| Formula | Symmetry | System | Theory | Average volume per atom [Å3/atom] | observed |
|---|---|---|---|---|---|
| Ba2Sc2O5 | Ima2 | - | r2SCAN+rVV10 | 16.1 | - |
| RuAl8Be8Si7N24 | P1, No. 1 | - | DFT-r2SCAN | 9.1 | - |
| Ga2SiTe | I-42d | - | DFT-HSE06 | 26.0 | - |
| Co11Mn4Ge5 | R-3m, No. 166 | - | DFT-r2SCAN | 11.5 | - |
| Ga2InTe3 | C2/m, No. 12 | - | vdW-DF3-opt2 | 32.0 | - |
| Ti5ZrN6 | C2/m, No. 12 | - | DFT-r2SCAN | 9.9 | - |
| Mg5Ca3Si8O24 | P1, No. 1 | - | DFT-r2SCAN | 10.9 | - |
| FeLiSi4O10 | P2/c, No. 13 | - | r2SCAN+U | 13.9 | - |
| Ba5CdTa36O96 | C2 | - | DFT-r2SCAN | 13.0 | - |
| hexagonal gadolinium oxide | P-3m1, No. 164 | - | DFT-r2SCAN | 14.2 | Gd2O3 (Ia-3): volume 15.70 Å³/atom (diffraction) |
| Ba7SrW8O32 | I-4 | - | B3LYP | 17.3 | - |
| Bi4Ag3Dy3 | I-43d, No. 220 | - | DFT-r2SCAN | 25.8 | - |
| V12Ag11TlF72 | C2/m, No. 12 | - | DFT-r2SCAN | 14.3 | - |
| PdBi24As7S48 | P1, No. 1 | - | r2SCAN+rVV10 | 25.6 | - |
| ReTaO6 | P21/m, No. 11 | - | r2SCAN+rVV10 | 12.7 | - |
| YCo3Ga2 | P6/mmm | - | DFT-r2SCAN | 14.8 | volume 15.18 Å³/atom (diffraction) |
| Ga4Pd3Y2 | Cmce, No. 64 | - | DFT-r2SCAN | 18.0 | - |
| RhFeCa3O6 | R-3c, No. 167 | - | DFT-r2SCAN | 11.8 | volume 11.94 Å³/atom (diffraction) |
| Cu9Mg2Dy | P63/mmc, No. 194 | - | DFT-r2SCAN | 14.2 | - |
| Zr8CO3 | C2/m, No. 12 | - | DFT-PBEsol | 16.0 | - |
| CdAgPr | Pnma, No. 62 | no spin | DFT-r2SCAN | 24.7 | - |
| Bi2Pb2La | Cmcm, No. 63 | - | DFT-r2SCAN | 32.1 | - |
| In4Sb3As | I-42m | - | HSEsol | 32.3 | - |
| SnHg2Ac | Fm-3m, No. 225 | - | DFT-r2SCAN | 28.1 | - |
| SnScTe3 | P21/m, No. 11 | - | r2SCAN+rVV10 | 31.7 | - |
| CsPdAs | P21/c | - | DFT-r2SCAN | 30.6 | - |
| AlMg30CuO32 | P4/mmm, No. 123 | - | DFT-r2SCAN | 9.3 | - |
| Zr2CN | R-3m, No. 166 | - | DFT-r2SCAN | 12.6 | - |
| GaTeBr | Pnnm | - | r2SCAN+rVV10 | 30.8 | - |
| IrLiGe4 | I4/mcm, No. 140 | - | r2SCAN+rVV10 | 15.6 | - |
| CrO(PO4) | P4/n | - | r2SCAN+rVV10 | 10.9 | - |
| RhGdTe | F-43m, No. 216 | - | DFT-r2SCAN | 23.4 | - |